Simulation summary

Compound & Symmetry & Case & Functional & Remark & Result & lab value \\
\hline
rock-salt LaAs & Fm-3m & -0.5% uniaxial strain along [111] & WC & doubtful & average DOS within approximately ±0.2 eV of the Fermi level 0.114 states/eV per atom & - \\
Ga4S3Se3 & P2/m, No. 10 & - & r2SCAN+rVV10 & doubtful & average DOS within approximately ±0.2 eV of the Fermi level 0.111 states/eV per atom & - \\
Cu6GaPb & Pmm2, No. 25 & -1% uniaxial strain along [100] & r2SCAN & - & average DOS within approximately ±0.2 eV of the Fermi level 0.280 states/eV per atom & - \\
TaNbN2 & P3m1, No. 156 & - & PBE & - & average DOS within approximately ±0.2 eV of the Fermi level 0.249 states/eV per atom & - \\
NbVC2 & R-3m, No. 166 & - & r2SCAN & - & average DOS within approximately ±0.2 eV of the Fermi level 0.412 states/eV per atom; mean magnitude of the group velocity on the Fermi surface 5.013 10⁵ m/s & - \\
Sn2Cd3Se4Te & I4mm, No. 107 & on the lattice of Sn2Ge3Se4Te & LDA & - & average DOS within approximately ±0.2 eV of the Fermi level 0.157 states/eV per atom & - \\
Al2PBi & R3m, No. 160 & +1.5% biaxial strain in the (11-20) plane, other dimensions held & AM05 & - & average DOS within approximately ±0.2 eV of the Fermi level 0.057 states/eV per atom & - \\
rutile NbO2 & P42/mnm, No. 136 & - & BLYP & - & average DOS within approximately ±0.2 eV of the Fermi level 0.577 states/eV per atom & - \\
Li3Cd & Fm-3m & - & SCAN & - & average DOS within approximately ±0.2 eV of the Fermi level 0.431 states/eV per atom; mean magnitude of the group velocity on the Fermi surface 8.116 10⁵ m/s & - \\
PbSnCdSe3 & I4mm, No. 107 & at 4 GPa & PBE & - & average DOS within approximately ±0.2 eV of the Fermi level 0.084 states/eV per atom & - \\
SmLa & R-3m & - & PBE & - & average DOS within approximately ±0.2 eV of the Fermi level 4.165 states/eV per atom; mean magnitude of the group velocity on the Fermi surface 1.176 10⁵ m/s; spin polarization ratio near the Fermi energy 67.24 %; highest spin magnetic moment among all atomic sites 5.791 Bohr magnetons & - \\
rock-salt ZrO & Fm-3m & - & revPBE & - & average DOS within approximately ±0.2 eV of the Fermi level 0.483 states/eV per atom & - \\
hcp Ru & - & - & LDA & - & average DOS within approximately ±0.2 eV of the Fermi level 0.744 states/eV per atom; mean magnitude of the group velocity on the Fermi surface 7.189 10⁵ m/s & - \\
RhCo2Ni & Pmm2, No. 25 & - & PBE & - & average DOS within approximately ±0.2 eV of the Fermi level 1.027 states/eV per atom; mean magnitude of the group velocity on the Fermi surface 2.736 10⁵ m/s; spin polarization ratio near the Fermi energy -43.48 %; highest spin magnetic moment among all atomic sites 1.841 Bohr magnetons; direction-averaged ωp 5.148 eV; product of resistivity and electron mean free path, averaged over directions 7.589 10⁻¹⁶ Ω m² & - \\
Ba2TiTaO6 & P4/mmm & -2.25% biaxial strain in the (001) plane & r2SCAN & - & average DOS within approximately ±0.2 eV of the Fermi level 0.232 states/eV per atom & - \\
In2CoNiBi2 & R3m, No. 160 & +2.25% uniaxial strain along [0001], other dimensions held & PBE & - & average DOS within approximately ±0.2 eV of the Fermi level 0.806 states/eV per atom & - \\
AgCu2Au & P3m1, No. 156 & - & vdW-DF-cx & - & average DOS within approximately ±0.2 eV of the Fermi level 0.290 states/eV per atom; mean magnitude of the group velocity on the Fermi surface 11.13 10⁵ m/s & - \\
SiGe & P63/mmc, No. 194 & - & LDA & - & average DOS within approximately ±0.2 eV of the Fermi level 0.355 states/eV per atom; mean magnitude of the group velocity on the Fermi surface 11.28 10⁵ m/s; Hill shear modulus 32.09 GPa; polycrystalline Young's modulus (Hill) 85.45 GPa; relative energy vs. the P-3m1 polymorph 322.4 meV per atom & - \\
WRe7 & Pmmm, No. 47 & - & PBE & - & average DOS within approximately ±0.2 eV of the Fermi level 0.804 states/eV per atom & - \\
CdWMoO6 & - & two-dimensional structure & r2SCAN+rVV10 & - & average DOS within approximately ±0.2 eV of the Fermi level 0.334 states/eV per atom & - \\
Fe2CoGa & P4/mmm, No. 123 & - & revTPSS & - & average DOS within approximately ±0.2 eV of the Fermi level 0.657 states/eV per atom; mean magnitude of the group velocity on the Fermi surface 2.529 10⁵ m/s; spin polarization ratio near the Fermi energy -71.03 %; highest spin magnetic moment among all atomic sites 2.484 Bohr magnetons & - \\
Fe3Co5 & Pmm2, No. 25 & - & PBEsol & - & average DOS within approximately ±0.2 eV of the Fermi level 0.871 states/eV per atom; spin polarization ratio near the Fermi energy -66.55 %; highest spin magnetic moment among all atomic sites 2.757 Bohr magnetons & - \\
Ni4Si3Ge & Pm & -1.2% biaxial strain in the (010) plane & LDA & - & average DOS within approximately ±0.2 eV of the Fermi level 0.252 states/eV per atom & - \\
HgBiO2 & P4mm, No. 99 & at 8 GPa & rVV10 & - & average DOS within approximately ±0.2 eV of the Fermi level 0.950 states/eV per atom; mean magnitude of the group velocity on the Fermi surface 1.600 10⁵ m/s & - \\
Nb2CN & P4/mmm & +0.5% biaxial strain in the (001) plane & optB88-vdW & - & average DOS within approximately ±0.2 eV of the Fermi level 0.448 states/eV per atom; mean magnitude of the group velocity on the Fermi surface 7.780 10⁵ m/s & - \\
PtCoNiSi6 & I4mm, No. 107 & - & RPBE & - & average DOS within approximately ±0.2 eV of the Fermi level 0.166 states/eV per atom & - \\
SrGa2Sn2 & Imm2, No. 44 & - & r2SCAN & - & average DOS within approximately ±0.2 eV of the Fermi level 0.354 states/eV per atom & - \\
CoPd & Pm, No. 6 & - & PBEsol & - & average DOS within approximately ±0.2 eV of the Fermi level 1.031 states/eV per atom; spin polarization ratio near the Fermi energy -71.04 %; highest spin magnetic moment among all atomic sites 1.913 Bohr magnetons & CoPd (alloy, Fm-3m): ordered moment = 2 μB (for Co, neutron diffuse scattering) \\
BaPb & Cmcm, No. 63 & -0.8% biaxial strain in the (001) plane & PBEsol & - & average DOS within approximately ±0.2 eV of the Fermi level 0.429 states/eV per atom; strain energy 0.904 meV per atom; mean in-plane stress (negative in compression) -0.463 GPa & - \\
CdCu3O4 & P3m1, No. 156 & - & PBE & - & average DOS within approximately ±0.2 eV of the Fermi level 0.985 states/eV per atom; spin polarization ratio near the Fermi energy -20.21 %; highest spin magnetic moment among all atomic sites 0.356 Bohr magnetons & - \\
AgCu2Sn & Fm-3m, No. 225 & - & PBE & - & average DOS within approximately ±0.2 eV of the Fermi level 0.225 states/eV per atom; mean magnitude of the group velocity on the Fermi surface 11.82 10⁵ m/s & - \\
WN & P63mc, No. 186 & -2.4% biaxial strain in the (0001) plane & SCAN & - & average DOS within approximately ±0.2 eV of the Fermi level 0.573 states/eV per atom; mean magnitude of the group velocity on the Fermi surface 4.594 10⁵ m/s; strain energy 23.54 meV per atom; mean in-plane stress (negative in compression) -13.11 GPa & - \\